compound  symmetry  functional  remark  calculated band gap E_g [eV]  lab value
monoclinic Nb2O3  #15  r²SCAN  -  0.00  -
orthorhombic MgZnS2  #31  HSE06  -  3.85  -
trigonal Bi2Sn2S5  #164  G0W0 with spin-orbit coupling  -  0.42  -
monoclinic BiSbSe4  #8  HSE06  -  1.19  -
tetragonal Y3InN3  #123  r²SCAN  -  0.00  -
tetragonal Ga4GeSb2Se  #121  HSE06  -  0.71  -
ZrO2  Pca21  G0W0 with spin-orbit coupling  -  5.80  ZrO2 (P21/c): band gap = 5.5 eV
orthorhombic ZnSiN2  #33  HSE06  -  4.82  -
ZnAu2O4  C2/m  HSE06  -  2.45  -
HfTeSe  P63mc  HSE06  without spin-orbit coupling  0.34  -
cubic TiV2O7  #205  r²SCAN+U  -  2.49  -
Cs2PtSe16  P-4b2  HSE06  -  1.66  -
orthorhombic CdAs  #61  r²SCAN  -  0.41  -
triclinic Pb2GeTa4O13  #1  G0W0 with spin-orbit coupling  -  3.98  -
hexagonal Ba3Sr3Ag4Te14  #176  r²SCAN+rVV10  -  0.85  -
orthorhombic CdGaSb3  #33  r²SCANh  -  1.30  -